{"compound": "epsilon-dititanium nitride", "method": "AM05", "E_f [eV/atom]": -1.42, "measured": "formation enthalpy -397.4 kJ/mol (handbook value quoted as experimental)"}
{"compound": "orthorhombic Ge₃Pb₅", "space_group": "Fmm2, No. 42", "method": "PET-MAD-S 1.6 (machine-learned potential)", "E_f [eV/atom]": 0.21}
{"compound": "monoclinic In₂Ga₄PSb₅", "space_group": "Cm, No. 8", "method": "GGA-PBEsol", "E_f [eV/atom]": -0.12}
{"compound": "monoclinic ScCuSSe", "space_group": "C2/m, No. 12", "method": "PET-OMAD-S (machine-learned potential)", "E_f [eV/atom]": -1.25}
{"compound": "MgPtGa", "space_group": "P-6m2", "method": "MACE-MPA-0 (machine-learned potential)", "E_f [eV/atom]": -0.67}
{"compound": "tetragonal Al₅PtNi₂", "space_group": "I4/mmm, No. 139", "method": "r²SCAN", "E_f [eV/atom]": -0.60}
{"compound": "rhombohedral Mg₄RhPd₂Ag", "space_group": "R-3m, No. 166", "method": "r²SCAN", "E_f [eV/atom]": -0.54}
{"compound": "tetragonal RbClF", "space_group": "I4/mmm, No. 139", "method": "r²SCAN", "E_f [eV/atom]": -2.00}
{"compound": "cubic SrNbSe₃", "space_group": "Pm-3m, No. 221", "method": "TM", "E_f [eV/atom]": -1.11}
{"compound": "Hf4Zr2CoBi2", "space_group": "Amm2", "method": "r²SCAN", "E_f [eV/atom]": -0.35}
{"compound": "tetragonal Zr₃Ni₄Sb₂As₂", "space_group": "I-42m, No. 121", "method": "GGA-PBEsol", "E_f [eV/atom]": -0.70}
{"compound": "orthorhombic Hf₄TiW", "space_group": "Amm2, No. 38", "method": "HSE", "remark": "doubtful: it includes the strain energy of another functional's geometry", "E_f [eV/atom]": 0.16}